Computed values

Calculations on WFe2Al (Fm-3m) with WC (remark: not the ground state) yield a net spin moment of 0.22 μ_B/atom.
Calculations on BaFe2ZrO6 (R3, No. 146) with GGA-PBE yield a net spin moment of 0.00 μ_B/atom.
With HSE03, we obtain for Mn2ZnS3 (C2/c, No. 15) (remark: not the ground state) a net spin moment of 1.67 μ_B/atom.
Calculations on CoNi2Pd (Cmmm, No. 65) (in the unit cell of CoNi2Cu) with DFT-LDA yield a net spin moment of 0.82 μ_B/atom.
Calculations on Ba2FeNbO6 (P4/mmm, No. 123) (initialized in the P4/mmm phase) with DFT-LDA (remark: not the ground state) yield a net spin moment of 0.40 μ_B/atom.
With r2SCAN+rVV10, we obtain for MgVPCl (P4/mmm) (-2.25% biaxial strain in the (001) plane) a net spin moment of 0.00 μ_B/atom.
Calculations on Ti2Pb3C3Sn2 (R3m, No. 160) with r²SCAN yield a net spin moment of 0.25 μ_B/atom.
Calculations on CrNbCSi (R3m, No. 160) (biaxially strained by -2.4% in the (0001) plane, cell otherwise fixed) with GGA-PBEsol yield a net spin moment of 0.00 μ_B/atom.
With TPSS, we obtain for Mn2Fe4CdGe (R-3m, No. 166) a net spin moment of 1.44 μ_B/atom.
Calculations on Mn2CO4 (Fddd) with PBE+U yield a net spin moment of 0.00 μ_B/atom.
With HSE, we obtain for Cs2CrS2 (Ibam, No. 72) a net spin moment of 0.80 μ_B/atom.
Calculations on MnFeB2 (P21/m, No. 11) (-0.5% (001) biaxial strain) with GGA-PBE yield a net spin moment of 0.81 μ_B/atom. Experimentally, unstrained MnFeB2 (alloy, Pnma) has a saturation moment per atom of 0.6816 μB (magnetometry).
Calculations on λ-WFe2 with RPBE (remark: doubtful) yield a net spin moment of 0.38 μ_B/atom.
With rSCAN, we obtain for La2CoAlO6 (P4/mmm) (-1% biaxial strain in the (100) plane) a net spin moment of 0.20 μ_B/atom.
With r²SCAN, we obtain for CsCl-type MnRh a net spin moment of 2.07 μ_B/atom.
Calculations on a nanosheet of NiSnO2Cl2 (uniaxially strained by +0.75% along a shortest lattice vector) with HSEsol yield a net spin moment of 0.33 μ_B/atom.
Calculations on Cd3MgCo2O6 (P31m) with GGA-PBEsol (remark: not the ground state) yield a net spin moment of 0.51 μ_B/atom.
With WC, we obtain for CoRhAl (Pmmm, No. 47) a net spin moment of 0.68 μ_B/atom.
Calculations on HfNi12Ga3 (P4/mmm, No. 123) (+1% (001) biaxial strain) with GGA-PBE yield a net spin moment of 0.00 μ_B/atom.
Calculations on SrY2FeO5 (P4/mbm) with PBE+U yield a net spin moment of 0.44 μ_B/atom.
Calculations on TlGe3VO9 (P-6c2, No. 188) with PBE+U yield a net spin moment of 0.00 μ_B/atom.
With r²SCAN, we obtain for CoCu (P63/mmc) a net spin moment of 0.89 μ_B/atom.
With revTPSS, we obtain for Pb2TiRuO6 (Pmm2) (on the lattice of Ba2TiRuO6) (remark: doubtful) a net spin moment of 0.13 μ_B/atom.
With r²SCAN, we obtain for Cs3Cd2CoF9 (Amm2, No. 38) a net spin moment of 0.20 μ_B/atom.
Calculations on MnCl2 (P42/nmc, No. 137) (in the unit cell of ZnCl2) with PBE0 yield a net spin moment of 1.67 μ_B/atom.
Calculations on NiCu (C2/m, No. 12) with PW91 yield a net spin moment of 0.10 μ_B/atom.
With r²SCAN, we obtain for Ba2BiVO6 (P4/mmm, No. 123) a net spin moment of 0.08 μ_B/atom.
Calculations on Co5Pt2Cu (P3m1) with DFT-LDA yield a net spin moment of 1.07 μ_B/atom.
With GGA-PBE, we obtain for a nanosheet of Mn2VSbS5 a net spin moment of 1.24 μ_B/atom.
With GGA-PBE, we obtain for MoFeSn (P63/mmc, No. 194) (-3% (0001) biaxial strain) a net spin moment of 0.00 μ_B/atom.
With PBE+U, we obtain for CsScFeF6 (Imma, No. 74) a net spin moment of 0.00 μ_B/atom.
With mBJ, we obtain for rutile-type MnF2 a net spin moment of 0.00 μ_B/atom.